Calculated properties

RbCeS2 [R-3m, #166] | HSE06 hybrid DFT | maximum spin magnetic moment on a single atom 0.983 μ_B
Ba2LaRuO6 [R-3, #148] | WC | maximum spin magnetic moment on a single atom 1.966 μ_B; vs experiment: Ba2LaRuO6 (P-1): ordered moment = 1.96 μB (powder, for Ru, neutron diffraction)
K2MnGeF6 [R-3, #148], biaxially strained by +2% in the (0001) plane | DFT (PBEsol) | maximum spin magnetic moment on a single atom 4.509 μ_B | ΔE vs. the undeformed cell 3.157 meV/atom | avg. in-plane stress (+ = tension) 1.895 GPa
RaVF6 [R-3m, #166] | LAK | maximum spin magnetic moment on a single atom 0.958 μ_B
Cs2UCl6 [P-3m1] | PBEsol+U | maximum spin magnetic moment on a single atom 2.057 μ_B
Mn2VO5 [C2/c, #15] | r2SCAN meta-GGA | maximum spin magnetic moment on a single atom 3.840 μ_B
Eu2Zn7Al [P-4m2, #115], uniaxial strain ε = -1% along [110] | HSE06 hybrid DFT | maximum spin magnetic moment on a single atom 6.994 μ_B | ΔE vs. the undeformed cell 0.346 meV/atom | uniaxial stress (+ tensile, − compressive) -0.482 GPa
MnPtSeS3 [Cm, #8] | TASK | maximum spin magnetic moment on a single atom 3.583 μ_B
Nb4Mn4Ru4Al3Ga [P-43m, #215] | HSE06 hybrid DFT | maximum spin magnetic moment on a single atom 1.417 μ_B
tetragonal GdNbO4 | DFT (PBEsol) | maximum spin magnetic moment on a single atom 6.784 μ_B
Cr3Zn3O8 [R-3m, #166], magnetic moments in a 120° arrangement | DFT-LDA | maximum spin magnetic moment on a single atom 2.063 μ_B
Ge2MnSe4 [C2/m, #12], UUD spin structure | DFT (PBEsol) | maximum spin magnetic moment on a single atom 3.322 μ_B